DFT results

When undoped ZnS (4H, P63mc) is measured, the band gap is 3.85 eV. RPBE predicts that N_S (site 1 of 2) in 4H-ZnS (1 out of 16) has a calculated largest gap near E_F of 2.503 eV and a calculated occupied-unoccupied gap of 0.000 eV.
GGA-PBEsol predicts that Al_Ge (next to 6 Co and 3 Ti) in trigonal Ti₃Co₃Ge₂Si (P3) (1 out of 6) has a substitution energy of 0.6 eV.
WC predicts that the (11-20) surface of Al2AsSb (R3m) (8.4 Å film) has an EA of 4.1 eV.
Experimentally, undoped CaF2 (Fm-3m) has a band gap of 11.8 eV. HSEsol gives In_Ca in cubic CaF₂ (Fm3̄m) (1 out of 8) a calculated largest gap near E_F of 5.228 eV and a calculated occupied-unoccupied gap of 1.198 eV.
HSE06@PBE gives a sheet of Sb3Ga3Se6Te2S a calculated E_g of 0.6 eV.
PW91 gives the (111) surface of L12 Fe3Pt (Pm-3m) (8.5 Å film) an electron work function of 4.7 eV.
GGA-PBE predicts that trigonal WMoPt₃Al₇ (P312) has a DOS near E_F (about ±0.4 eV) of 0.444 states/eV per atom.
r2SCAN+D3(BJ) gives In12Te15Se (R3m) a lattice parameter along the a axis of 8.533 Å and a length of lattice vector c of 40.73 Å.